First-principles data

## HfSSe, 2D slab, +2% biaxial strain in its plane
r2SCAN+rVV10 results
remark: doubtful
ionization potential (IP): 6.3 eV

## In$_2$GaAlO$_6$ in R3
SevenNet-l3i5 (machine-learned potential) results
frequency of the lowest Γ-point optical mode (negative values denote imaginary frequencies): 135.0 cm-1

## Sr$_2$ZrSnO$_6$ in P4/mmm
DFT-PBEsol results
computed minimum direct energy gap: 3.730 eV

## Cr5P4I4 in P3m1
DFT-PBEsol results
net magnetic moment μ: 1.0 Bohr magnetons per atom

## InSbTe2 in I4/mcm
DFT-PBEsol results
ρ$_{calc}$: 6.807 g/cm3
average nearest-neighbor distance: 3.093 Å
a: 7.970 Å
length of lattice vector c: 7.553 Å
mean distance between the antimony site and the 4 closest atoms: 2.980 Å

## lithium bismuthate in R-3c, at 8 GPa
HSE06+D3(BJ) results
computed minimum direct energy gap: 2.118 eV
experimental value: LiBiO3 (Pccn) at ambient pressure: optical gap 1.7 eV (diffuse reflectance)

## Sc$_4$GaN$_5$ in R-3m
MACE-MPA-0 (machine-learned potential) results
V/N: 11 A^3/atom

## YAlN2 in P-4m2
GW (G0W0@PBE) results
computed minimum direct energy gap: 3.262 eV

## BaCuZrO4 in I4mm
DFT-r2SCAN results
remark: doubtful: it includes the strain energy of another functional's geometry
formation energy: -2.5 eV per atom

## NaLiI2O6 in Pc
DFT-HSE06 results
computed minimum direct energy gap: 3.448 eV

## InNbC$_2$ in P3m1, P3m1 order with 12% unlike pairs
MACE-MPA-0 (machine-learned potential) results
formation energy: 0.6 eV per atom

## rutile germanium dioxide in P4$_2$/mnm, +2.25% shear strain between [100] and [001]
DFT-PBE results
frequency of the lowest Γ-point optical mode (negative values denote imaginary frequencies): 151.1 cm-1

## wurtzite cadmium telluride
DFT-r2SCAN results
VRH shear modulus G: 13.59 GPa
isotropic Young's modulus in the Voigt–Reuss–Hill (VRH) scheme: 36.65 GPa
elastic stiffness constant C$_{11}$: 59.23 GPa
elastic stiffness constant C$_{12}$: 33.32 GPa
elastic stiffness constant C$_{13}$: 27.03 GPa
experimental value: CdTe (F-43m): shear modulus 13.9 GPa (polycrystal); CdTe (zincblende, F-43m): Young's modulus 37 GPa

## tetragonal perovskite barium titanate, +2% uniaxial strain along [100], other dimensions held
DFT-r2SCAN results
average nearest-neighbor distance: 2.091 Å
maximum distance from O to its first-shell neighbors: 2.032 Å

## Pt$_2$SnSi in Pmc2$_1$
DFT-PBE results
ρ$_{calc}$: 12.29 g/cm3
average nearest-neighbor distance: 2.449 Å
a: 3.810 Å
b lattice parameter: 6.488 Å
length of lattice vector c: 5.870 Å
mean distance between the tin site and the 8 closest atoms: 2.877 Å

## HgPbSTe in P3m1
DFT-PBEsol results
V/N: 33 A^3/atom

## Sn$_2$CGe in P3m1
MACE-MPA-0 (machine-learned potential) results
V/N: 22 A^3/atom

## Ba2GaTaO6 in P4/mmm, -1.2% biaxial strain in the (100) plane
DFT-PBEsol results
frequency of the lowest Γ-point optical mode (negative values denote imaginary frequencies): 62.16 cm-1

## TiCoSi in P-62m, -2.4% biaxial strain in the (11-20) plane
PET-OMat-S (machine-learned potential) results
energy relative to the unstrained structure: 15.15 meV per atom
half-trace of the in-plane stress tensor (compression negative): -8.044 GPa

## Ge$_9$Si in I-4m2, +1.2% shear strain between [001] and [100]
Tersoff (force field) results
frequency of the lowest Γ-point optical mode (negative values denote imaginary frequencies): 81.45 cm-1

## beta′-AgZn in Pm-3m, -2% biaxial strain in the (001) plane
DFT-r2SCAN results
V/N: 15 A^3/atom
experimental value: unstrained AgZn (Pm-3m): volume 15.72 Å³/atom (diffraction)

## Ge$_2$Si$_3$ in Imm2, +0.5% uniaxial strain along [001]
DFT-PBEsol results
V/N: 21 A^3/atom

## InGa3O6 in R3
DFT-r2SCAN results
computed energy gap: 2.9 eV
experimental value: In0.5Ga1.5O3 (alloy, monoclinic beta-Ga2O3 type (dominant), C2/m): band gap 4.55 eV (film)

## RuPtNi$_2$Si$_4$ in Pm, -1.5% uniaxial strain along [100]
PET-MAD-S 1.6 (machine-learned potential) results
V/N: 13 A^3/atom